DFT results

CrLaTeO6 in P-31m, No. 162
functional: PBEsol
energy of formation: -2.0 eV/atom

Nb2AgCu in P4mm
functional: PET-MAD-S 1.6 (machine-learned potential)
energy of formation: 0.2 eV/atom

rocksalt ScP in Fm-3m, No. 225
functional: PBE
energy of formation: -1.5 eV/atom
measured: formation enthalpy = -343 kJ/mol, or -1.78 eV/atom (298 K, Knudsen effusion at 1767-2209 K)

PdNaSi2 in Cmcm, No. 63
functional: PBE
energy of formation: -0.2 eV/atom

HfZrS4 in C2/m
functional: PBE+D3(BJ)
energy of formation: -1.7 eV/atom

MgO2 in R-3m, No. 166
functional: MACE-MPA-0 (machine-learned potential)
energy of formation: -1.8 eV/atom
measured: MgO2 (Pa-3): formation enthalpy = -622 kJ/mol (298 K)

SnGeSiO6 in P2
functional: PBE
remark: doubtful: it includes the strain energy of another functional's geometry
energy of formation: -1.9 eV/atom

ZrPbCa2O6 in Fm-3m, No. 225
functional: PBEsol
energy of formation: -2.4 eV/atom

Al2Co3Eu in P6/mmm, No. 191
functional: PBE+U
energy of formation: -0.2 eV/atom

γ'-MoC in P63/mmc
functional: PBEsol
energy of formation: -0.1 eV/atom
measured: MoC (simple hexagonal, P-6m2): formation enthalpy = -8.4 kJ/mol (298 K)

InTiBi2O6 in Amm2, No. 38
functional: AM05
energy of formation: -1.7 eV/atom

WZrS3Te in P3m1, No. 156
functional: PBE+D3(BJ)
energy of formation: -0.9 eV/atom

VTiGe4 in F222, No. 22
functional: PBE
energy of formation: -0.3 eV/atom

Cu3Au-type MnPt3, ferromagnetic
functional: LDA
energy of formation: -0.2 eV/atom

InS in P63/mmc, No. 194, initially NiAs-type
functional: rev-vdW-DF2
remark: doubtful: it includes the strain energy of another functional's geometry
energy of formation: -0.5 eV/atom
measured: InS (Pnnm): formation enthalpy = -138.1 kJ/mol, or -0.7157 eV/atom (298.15 K)

TaSbO5 in Cmcm, No. 63
functional: r²SCAN
energy of formation: -2.1 eV/atom

HfZrSn2O6 in P4/mmm, No. 123
functional: PBE
energy of formation: -2.4 eV/atom

Hg2Ag3Zr3 in Pmm2, No. 25
functional: r²SCAN
energy of formation: 0.0 eV/atom

Hg2Cd3S4Se in R3m, No. 160
functional: r²SCAN
remark: doubtful: it includes the strain energy of another functional's geometry
energy of formation: -0.5 eV/atom

Hf3PtS8 in R-3m
functional: PET-MAD-S 1.6 (machine-learned potential)
energy of formation: -1.4 eV/atom

Co2B in I4/mcm, No. 140
functional: PBEsol
energy of formation: -0.3 eV/atom

VNa4SiF12 in R-3m, No. 166
functional: PBEsol
energy of formation: -2.9 eV/atom

W2CuO6 in Fm-3m, No. 225
functional: PBEsol
energy of formation: -1.8 eV/atom

Sn2Ge3Se4Te in I4mm
functional: r²SCAN
remark: doubtful: it includes the strain energy of another functional's geometry
energy of formation: -0.2 eV/atom